With HSE, we obtain for Li2TbYTe4 (P2/m) (remark: 4f levels left out) a computed bandgap of 1.01 eV.
Calculations on CuZnScO3 (R3m) with r²SCAN yield a net magnetic moment μ of 0.00 μB per atom.
With r²SCAN, we obtain for a neutral vacancy on the Fe sublattice (V<sub>Fe</sub>) in Ta<sub>2</sub>FeCo<sub>3</sub>Al<sub>2</sub> (Pn-3m, cubic) a net moment change per monovacancy (ΔM<sub>vac</sub>) of -1.92 μ_B.
With r²SCAN, we obtain for Cs2Hf4Zr2C3O6 (P21/c) a B<sub>0</sub> of 111 GPa.
Calculations on the (0001) Ta<sub>7</sub>Rh<sub>24</sub>Pt<sub>9</sub> surface (P-6m2, hexagonal) with r²SCAN yield a surface formation energy of 1.55 J m⁻².
With r2SCAN (on a learned potential's structures, which DFT didn't relax again where its forces were small, with any size correction from that potential's own relaxations), we obtain for lanthanum iron oxide perovskite (Pnma, orthorhombic) (ion: O, by: vacancy, directions: 3) an oxygen vacancy migration energy for three-dimensional diffusion of 0.54 eV.
Calculations on MoRu<sub>3</sub> (P6<sub>3</sub>/mmc, hexagonal) with r²SCAN yield a B<sub>0</sub> of 321 GPa.
Calculations on calcium zirconium trioxide (R-3, rhombohedral) with r²SCAN yield a net magnetic moment μ of 0.00 μB per atom.
Calculations on Zn<sub>2</sub>ZrO<sub>4</sub> (R-3, rhombohedral) with r²SCAN yield an atomic volume of 13.4 Å³/atom.
Calculations on the (11-20) YZrRe<sub>3</sub>Ir surface (P6<sub>3</sub>mc, hexagonal) with r²SCAN yield a surface formation energy of 2.57 J m⁻².
With r2SCAN+rVV10, we obtain for alpha-silver gallate a B<sub>0</sub> of 166 GPa. Experiment gives it a bulk modulus of 169 GPa (3-layer polytype, powder, synchrotron XRD to 9.7 GPa).
With r²SCAN, we obtain for the (01-15) NaZr<sub>2</sub>O<sub>2</sub> surface (R-3m, rhombohedral) a work function of 3.08 eV.
Calculations on the (501) Cu<sub>3</sub>Ga<sub>3</sub>Te<sub>4</sub>Se<sub>2</sub> surface (C2, monoclinic) with r2SCAN+rVV10 yield a surface formation energy of 0.53 J m⁻².
Calculations on GdCuO<sub>2</sub> (R-3m, rhombohedral) with HSE yield a computed bandgap of 3.89 eV.
With r²SCAN, we obtain for WIr3Al3Si2 (Cmmm) a D<sub>calc</sub> of 12.25 g/cm3, an energy above the convex hull of competing phases of 106 meV/atom, an atomization energy per atom of 6.18 eV per atom and a density of states at the Fermi level of 0.21 per eV per atom.
With GGA-PBEsol, we obtain for beta-niobium subnitride a D<sub>calc</sub> of 8.38 g/cm3, an energy above the convex hull of competing phases of -151 meV/atom and a density of states at the Fermi level of 0.38 per eV per atom. When Nb2N (hexagonal, P63/mmc) is measured, the density is 8.31 g/cm³ (theoretical (X-ray) density).
With r2SCAN+rVV10, we obtain for Mg (Fd-3m) a D<sub>calc</sub> of 1.74 g/cm3, an energy above the convex hull of competing phases of 80 meV/atom, an atomization energy per atom of 1.74 eV per atom and a density of states at the Fermi level of 0.32 per eV per atom. Measurements on Mg (P63/mmc) find a cohesive energy of 1.53 eV per atom. Measurements on Mg (phase not stated) find a density of 1.74 g/cm³ (hexagonal).
Calculations on LuBi3O6 (R-3) with derived from HSE06, and from the study of self-trapping (r2SCAN, with the carrier's self-interaction removed), with any spin-orbit correction yield a computed electron polaron level relative to the valence band maximum, with any spin-orbit correction to E<sub>g</sub> of 1.24 eV.
With r²SCAN, we obtain for the (100) MgZn<sub>2</sub>Be<sub>3</sub>S<sub>6</sub> surface (Pna2<sub>1</sub>, orthorhombic) an E<sub>vac</sub> − E<sub>VBM</sub> of 6.64 eV.
Calculations on uranyl sulphate (C2/m, monoclinic) with r2SCAN+rVV10 yield a net magnetic moment μ of 0.00 μB per atom.
With r²SCAN, we obtain for orthorhombic barium metasilicate a surface energy weighted by Wulff facet area fractions of 0.69 J m⁻², a Wulff area fraction of the main facet family of 39 %, a particle flatness (Wulff model) of 1.54, a Wulff shape elongation of 1.1, a particle sphericity from the Wulff construction of 0.87 and a formation energy of a 5 nm nanoparticle of -3.132 eV per atom.
With r²SCAN, we obtain for Ca<sub>2</sub>HfTiO<sub>6</sub> (Pc, monoclinic) an atomic volume of 12.0 Å³/atom.
Calculations on Mn2Sc2O7 (Fd-3m) with r²SCAN yield an atomic volume of 10.0 Å³/atom.
With r²SCAN, we obtain for manganese monoarsenide (P6<sub>3</sub>/mmc, hexagonal) a shear modulus μ of 42 GPa and a modulus of elasticity of 107 GPa.
Calculations on the (010) LiZn<sub>6</sub>Mo<sub>16</sub>TcO<sub>56</sub> surface (P1, triclinic) with r²SCAN yield a surface formation energy of 0.20 J m⁻².
Calculations on SrNdAlGeO<sub>6</sub> (P4/n, tetragonal) with r²SCAN yield a D<sub>calc</sub> of 6.56 g/cm3 and an energy above the convex hull of competing phases of 20 meV/atom.
Calculations on the (001) surface of Th2MoTc2CoSi4 (Ibam) with r²SCAN yield a work function of 2.93 eV.
With r2SCAN+rVV10, we obtain for La<sub>3</sub>Zn<sub>22</sub> (I4<sub>1</sub>/amd, tetragonal) a shear modulus μ of 53 GPa and a modulus of elasticity of 132 GPa.
Calculations on KBiSe2 (R-3m) with r²SCAN yield an electronic dielectric permittivity ε<sub>el</sub> (r2SCAN meta-GGA) of 8.20.
Calculations on Rb2BaTa2O7 (I4/mmm) with r²SCAN yield an atomic volume of 15.4 Å³/atom.
With HSE, we obtain for AcPS (Pnma, orthorhombic) a computed bandgap of 0.87 eV.
Calculations on the (111) Cu<sub>23</sub>O<sub>12</sub> surface (P-1, triclinic) with r²SCAN yield an E<sub>ads</sub> of H<sub>2</sub>O (r2SCAN) of -0.78 eV, an E<sub>ads</sub> of NH<sub>3</sub> (r2SCAN) of -1.20 eV and a H<sub>2</sub>O adsorption energy minus NH<sub>3</sub> adsorption energy with the r2SCAN meta-GGA functional of 0.42 eV.